First-principles data

PtSeTe (P-3m1), neutral Te-on-Se antisite (site 1 of 2), 36-atom cell by HSE06+D3(BJ) → DOS within ~0.4 eV of EF 0.277 states/eV per atom
Al₂Ga₄P₃Sb₃ (P3m1), Sn_Ga (site 4 of 4), 1 of 12 replaced by r2SCAN meta-GGA (remark: doubtful) → energy of substitution 1.02 eV
CoCu₃Ni (I4mm), (110) surface, thickness t = 5.3 Å by HSE06 hybrid DFT → calculated band gap Eg 0.00 eV
ZrTa2Al4 (I4/mmm), neutral Zr-on-Al antisite, 28-atom cell by r²SCAN+SOC → DOS within ~0.4 eV of EF 0.473 states/eV per atom
cubic monocalcium silicate perovskite, Re_Si, 1 of 8 replaced by DFT-LDA → total spin magnetic moment of the cell 3 Bohr magnetons, highest spin magnetic moment among all atomic sites 1.840 Bohr magnetons
Au₃Ga₂Pd₃Sr₂ (C2/m) by SCAN → DOS within ~0.4 eV of EF 0.371 states/eV per atom
Cd₂HgMg₂Te₅ (Imm2) by WC → calculated minimum vertical band gap 0.856 eV
S₂Se₄Sn₃ (P-3m1), P_S, 12.5% P substitution by DFT-LDA (remark: doubtful: the moment doesn't fit the electron count, so bands are partly filled on this k-mesh) → total spin magnetic moment of the cell 0.780 Bohr magnetons, highest spin magnetic moment among all atomic sites 0.144 Bohr magnetons
GaGeMn₂ (I4mm) by SCAN+rVV10 (remark: doubtful: it includes the strain energy of another functional's geometry) → E_f -0.02 eV per atom
zinc telluride (R-3m) by r²SCAN+D3(BJ) (remark: doubtful) → conduction-band effective mass 0.17 m_e; vs expt.: ZnTe (F-43m): electron mass 0.13 m_e
CaCo₂Sn₂ (I4/mmm) by PET-OMat-S (machine-learned potential) → atomic volume 20.4 A^3/atom
MnPdSi₂Y (I-4m2) by DFT (PBEsol) → second-order elastic constant C33 247.2 GPa, second-order elastic constant C44 91.10 GPa, Poisson's ratio (Hill) 0.263, polycrystalline longitudinal elastic wave velocity vl 6.404 km/s, polycrystalline transverse sound velocity 3.631 km/s, Debye temperature from elastic constants 479.9 K
Al₃Pt₂ (P-3m1), Ti_Pt, 1 of 18 replaced by r²SCAN-L (remark: doubtful: it includes the strain energy of another functional's geometry) → energy of substitution 3.64 eV
Ag₆Pt₅, thin film exposing the (100) face, parent-cubic {211} orientation, thickness of about 9 Å, with replacement of the outermost platinum by palladium by DFT (PBEsol) → calculated band gap Eg 0.00 eV
BaSn3 (I4/mmm) by DFT (PBEsol) → DOS within ~0.4 eV of EF 0.473 states/eV per atom, Hill-averaged shear modulus GH 25.59 GPa, aggregate Young's modulus Y (VRH) 63.53 GPa, second-order elastic constant C11 81.63 GPa, second-order elastic constant C12 18.52 GPa, second-order elastic constant C13 25.31 GPa
Ba2AuCu (R3m) by DFT (PBEsol) → compression modulus 19 GPa
Ag₁₅Pt₂₀Zn (Cm) by BEEF-vdW → DOS within ~0.4 eV of EF 0.784 states/eV per atom
Cl₃Fr₄I₃K₂ (P-3m1) by HSE06 hybrid DFT → atomic volume 48.4 A^3/atom
Ba₅In₂Zn (Pbam), (010) surface, thickness t = 21.2 Å by r2SCAN meta-GGA → DOS within ~0.2 eV of EF 0.739 states/eV per atom
Pb₃S₂Se₂Sn₅Te₄ (I4mm) by DFT (PBEsol) (remark: doubtful: the cell and its end members may not have kept one structure) → excess enthalpy over a mechanical mixture of P4mm Pb₄SSeTe₂ and P4mm Sn₄SSeTe₂ -3.883 meV per atom
Rh2NiGa3 (P4/mmm), Sn substituting for Ga (14-fold site), 1 in 12 by OFR2 (remark: doubtful: it includes the strain energy of another functional's geometry) → energy of substitution 1.02 eV
HfNb₂Ta₂ (R-3m), (10-10) surface, thickness t = 10.9 Å by DFT (PBEsol) → DOS within ~0.2 eV of EF 1.313 states/eV per atom
IrNbNiZn (I-4m2), Al_Ni, 1 of 8 replaced by r²SCAN+rVV10 → DOS within ~0.4 eV of EF 0.533 states/eV per atom
Ti4SnBiN2 (P-6m2), neutral N vacancy, 32-atom cell by r²SCAN+rVV10 → DOS within ~0.4 eV of EF 0.638 states/eV per atom